Computed values

As8Cd7Sb8Sn8Zr (P1) by r²SCAN+rVV10 => largest atomic magnetic moment 0.61 Bohr magnetons, spontaneous magnetization 0.00 T, magnitude of the spin polarisation P at the Fermi energy 0.00 %, FM stabilisation energy against the most favourable competing order -22 meV per magnetic atom
dysprosium titanium silicide DyTiSi (P4/nmm) by r²SCAN (remark: 4f moments left out) => largest atomic magnetic moment 0.69 Bohr magnetons, spontaneous magnetization 0.09 T, magnitude of the spin polarisation P at the Fermi energy 29 %, FM stabilisation energy against the most favourable competing order 37 meV per magnetic atom [experimental value: ordered moment = 9.4 μB (for Dy, 2 K, neutron powder diffraction)]
aluminum ruthenium oxide AlRuO4 (P21/c) by r²SCAN => largest atomic magnetic moment 1.40 Bohr magnetons, spontaneous magnetization 0.00 T, FM stabilisation energy against the most favourable competing order -166 meV per magnetic atom
MoPt3 intermetallic (Pm-3m) by r²SCAN => largest atomic magnetic moment 1.57 Bohr magnetons, spontaneous magnetization 0.39 T, magnitude of the spin polarisation P at the Fermi energy 64 %, FM stabilisation energy against the most favourable competing order 74 meV per magnetic atom
B16CdCo7O32 (C2) by r²SCAN+U => largest atomic magnetic moment 2.65 Bohr magnetons, spontaneous magnetization 0.08 T, FM stabilisation energy against the most favourable competing order -4 meV per magnetic atom
thallium manganese fluoride Tl2Mn3F8 (C2/m) by r²SCAN+U+rVV10 (remark: the magnetic order is undecided) => largest atomic magnetic moment 4.24 Bohr magnetons, spontaneous magnetization 0.78 T, FM stabilisation energy against the most favourable competing order 0.0 meV per magnetic atom
O6Rb (C2/c) by r²SCAN => largest atomic magnetic moment 0.49 Bohr magnetons, spontaneous magnetization 0.00 T, FM stabilisation energy against the most favourable competing order -7 meV per magnetic atom
K2Ni2TeO6 (C2/m) by r²SCAN+U => largest atomic magnetic moment 1.70 Bohr magnetons, spontaneous magnetization 0.00 T, FM stabilisation energy against the most favourable competing order -4 meV per magnetic atom
barium chromium fluoride BaCrF5 (P212121) by r²SCANh => largest atomic magnetic moment 2.38 Bohr magnetons, spontaneous magnetization 0.00 T, FM stabilisation energy against the most favourable competing order -2 meV per magnetic atom
Ag3Ni3TeO8 (C2/m) by r²SCAN (remark: the magnetic order is undecided) => largest atomic magnetic moment 1.61 Bohr magnetons, spontaneous magnetization 0.07 T, magnitude of the spin polarisation P at the Fermi energy 40 %, FM stabilisation energy against the most favourable competing order 0.0 meV per magnetic atom
FeNb4V3Se20 (Pm) by r²SCAN+rVV10 (remark: the magnetic order is undecided) => largest atomic magnetic moment 3.28 Bohr magnetons, spontaneous magnetization 0.11 T, magnitude of the spin polarisation P at the Fermi energy 42 %, FM stabilisation energy against the most favourable competing order -67 meV per magnetic atom
magnesium cobalt boride Mg2Co5B4 (Pbam) by r²SCAN => largest atomic magnetic moment 1.11 Bohr magnetons, spontaneous magnetization 0.40 T, magnitude of the spin polarisation P at the Fermi energy 46 %, FM stabilisation energy against the most favourable competing order 18 meV per magnetic atom
γ-Fe2O6W by r²SCAN+U+rVV10 => largest atomic magnetic moment 3.95 Bohr magnetons, spontaneous magnetization 0.00 T, FM stabilisation energy against the most favourable competing order -101 meV per magnetic atom
La16RuO16Se3S8 (Cm) by r²SCAN (remark: the magnetic order is undecided) => largest atomic magnetic moment 1.26 Bohr magnetons, spontaneous magnetization 0.03 T, FM stabilisation energy against the most favourable competing order 0.0 meV per magnetic atom
hafnium tungsten oxide HfWO4 (Cmmm) by r²SCAN+rVV10 (remark: the magnetic order is undecided) => largest atomic magnetic moment 0.93 Bohr magnetons, spontaneous magnetization 0.32 T, FM stabilisation energy against the most favourable competing order -3 meV per magnetic atom
lanthanum manganese germanide LaMn2Ge2 (I4/mmm) by r²SCAN => largest atomic magnetic moment 3.73 Bohr magnetons, spontaneous magnetization 0.00 T, magnitude of the spin polarisation P at the Fermi energy 0.00 %, FM stabilisation energy against the most favourable competing order -111 meV per magnetic atom [experimental value: ordered moment = 3 μB (for Mn, 2 K, neutron diffraction), saturation moment per atom = 0.6 μB (ThCr2Si2 type, powder, 4.2 K, at 20 kOe, Faraday method)]
Nb2MoCr intermetallic (Immm) by r²SCAN => largest atomic magnetic moment 1.33 Bohr magnetons, spontaneous magnetization 0.00 T, magnitude of the spin polarisation P at the Fermi energy 0.00 %, FM stabilisation energy against the most favourable competing order -17 meV per magnetic atom
potassium uranium oxide K3U2O7 (I4/mmm) by r²SCAN (remark: the magnetic order is undecided) => largest atomic magnetic moment 0.44 Bohr magnetons, spontaneous magnetization 0.00 T, FM stabilisation energy against the most favourable competing order -2 meV per magnetic atom
FeCo5Ga2 intermetallic (I4/mmm) by r²SCAN+rVV10 => largest atomic magnetic moment 3.03 Bohr magnetons, spontaneous magnetization 1.38 T, magnitude of the spin polarisation P at the Fermi energy 21 %, FM stabilisation energy against the most favourable competing order 23 meV per magnetic atom
scandium molybdenum oxide ScMoO4 (P2/c) by r²SCAN+U => largest atomic magnetic moment 0.50 Bohr magnetons, spontaneous magnetization 0.00 T, FM stabilisation energy against the most favourable competing order -10 meV per magnetic atom
Fe2TiGa intermetallic (Fm-3m) by r²SCAN => largest atomic magnetic moment 2.57 Bohr magnetons, spontaneous magnetization 0.82 T, magnitude of the spin polarisation P at the Fermi energy 67 %
FeIr8La16Ni7O48 (P-1) by r²SCAN+U (remark: the magnetic order is undecided) => largest atomic magnetic moment 3.91 Bohr magnetons, spontaneous magnetization 0.02 T, magnitude of the spin polarisation P at the Fermi energy 100 %, FM stabilisation energy against the most favourable competing order -7 meV per magnetic atom
cerium niobium nitride CeNb2N4 (Pnma) by r²SCAN => largest atomic magnetic moment 0.40 Bohr magnetons, spontaneous magnetization 0.00 T, magnitude of the spin polarisation P at the Fermi energy 0.00 %, FM stabilisation energy against the most favourable competing order -6 meV per magnetic atom
CaLa17Sc6O36 (P1) by HSE (remark: the magnetic order is undecided) => largest atomic magnetic moment 0.78 Bohr magnetons, spontaneous magnetization 0.01 T
CeNi2Ga intermetallic (Pmma) by r²SCAN+rVV10 => largest atomic magnetic moment 0.56 Bohr magnetons, spontaneous magnetization 0.11 T, magnitude of the spin polarisation P at the Fermi energy 28 %, FM stabilisation energy against the most favourable competing order 6 meV per magnetic atom
Cr8Cu7O32Sb (P-1) by r²SCAN+U (remark: the magnetic order is undecided) => largest atomic magnetic moment 0.64 Bohr magnetons, spontaneous magnetization 0.08 T, magnitude of the spin polarisation P at the Fermi energy 100 %, FM stabilisation energy against the most favourable competing order 1 meV per magnetic atom
cerium bismuth sulfide Ce3Bi2S (Immm) by r²SCAN (remark: the magnetic order is undecided) => largest atomic magnetic moment 1.08 Bohr magnetons, spontaneous magnetization 0.21 T, magnitude of the spin polarisation P at the Fermi energy 49 %, FM stabilisation energy against the most favourable competing order 0.0 meV per magnetic atom
indium ruthenium oxide InRu2O6 (P321) by r²SCAN => largest atomic magnetic moment 1.21 Bohr magnetons, spontaneous magnetization 0.00 T, magnitude of the spin polarisation P at the Fermi energy 0.00 %, FM stabilisation energy against the most favourable competing order -79 meV per magnetic atom
silver fluoride Ag3F8 (P21/c) by r²SCAN (remark: the magnetic order is undecided) => largest atomic magnetic moment 0.54 Bohr magnetons, spontaneous magnetization 0.00 T, FM stabilisation energy against the most favourable competing order -1 meV per magnetic atom
yttrium copper manganese oxide YCu8Mn7O16 (P-1) by r²SCAN+U (remark: the magnetic order is undecided) => largest atomic magnetic moment 3.42 Bohr magnetons, spontaneous magnetization 0.12 T, FM stabilisation energy against the most favourable competing order -18 meV per magnetic atom
Mn5Co3 intermetallic (Im-3m) by r²SCAN => largest atomic magnetic moment 3.31 Bohr magnetons, spontaneous magnetization 1.67 T, magnitude of the spin polarisation P at the Fermi energy 46 %, FM stabilisation energy against the most favourable competing order -183 meV per magnetic atom
SeTeV (R3m) by r²SCAN+rVV10 (remark: the magnetic order is undecided) => largest atomic magnetic moment 1.08 Bohr magnetons, spontaneous magnetization 0.17 T, magnitude of the spin polarisation P at the Fermi energy 99 %, FM stabilisation energy against the most favourable competing order 0.0 meV per magnetic atom